Simulation summary

CuAl2-type In2Ag (under biaxial strain of +0.5% in the (001) plane) was studied in PBEsol, where its mean atomic volume equals 21.9 Å3/atom. As measured, unstrained In2Ag (I4/mcm) has a volume of 22.17 Å³/atom (diffraction).

Within PBEsol, TiNbH4 (space group P4/mmm) is found to have a mean atomic volume of 7.3 Å3/atom.

the niobium tantalum nitride Nb3TaN4 (space group P-6m2, no. 187) was studied in r²SCAN, where its mean atomic volume equals 10.6 Å3/atom.

rutile GeO2 (under biaxial strain of -1.5% in the (001) plane) was studied in PBE, where its mean atomic volume equals 9.5 Å3/atom. When unstrained GeO2 (P42/mnm) is measured, the volume is 9.21 Å³/atom (diffraction).